We ran DFT (r2SCAN) on La2BiSb [P4/mmm] and found that its atomic volume is 36.1 A^3/atom.
We ran DFT (r2SCAN) on AlB2-type CrB2 and found that its atomic volume is 7.8 A^3/atom. When it is measured, the volume is 7.82 Å³/atom (diffraction).
When BaRh2P4 [Fddd, orthorhombic] is calculated with DFT (r2SCAN), the atomic volume is 18.8 A^3/atom.
We ran DFT (r2SCAN) on NaAgMgGeO4 [Pc, monoclinic] and found that its atomic volume is 13.6 A^3/atom.
When Ni2ZnGa [P4/mmm, tetragonal] is calculated with DFT (r2SCAN), the atomic volume is 11.8 A^3/atom.
When ordered CaSe0.5S0.5 [Pmmn, orthorhombic] is calculated with DFT (r2SCAN), the atomic volume is 24.9 A^3/atom.
When Mg5Ni2O8 [Immm, orthorhombic] is calculated with r2SCAN+U, the atomic volume is 9.6 A^3/atom.
When Ni2GeTe [R3m, rhombohedral] is calculated with DFT (r2SCAN), the atomic volume is 17.1 A^3/atom.
When YRuSi [P4/nmm, tetragonal] is calculated with DFT (r2SCAN), the atomic volume is 19.2 A^3/atom.
We ran r2SCAN+rVV10 on Cs18Br19 [P2/m, monoclinic] and found that its atomic volume is 41.5 A^3/atom.
When UB6O12 [R-3, rhombohedral] is calculated with DFT (r2SCAN), the atomic volume is 14.3 A^3/atom.
When Ba11Au12As12 [P63/mcm] (no spin) is calculated with DFT (r2SCAN), the atomic volume is 28.2 A^3/atom.
We ran DFT (r2SCAN) on Y2MgSiO6 [P21/c] and found that its atomic volume is 10.3 A^3/atom.
When Y2NiSi3 [P6/mmm, hexagonal] is calculated with DFT (r2SCAN), the atomic volume is 18.4 A^3/atom.
When SrCaU2O8 [C2/m, monoclinic] is calculated with DFT (r2SCAN), the atomic volume is 13.2 A^3/atom.
We ran DFT (r2SCAN) on Mg3B4 [P63/mmc, hexagonal] and found that its atomic volume is 11.3 A^3/atom.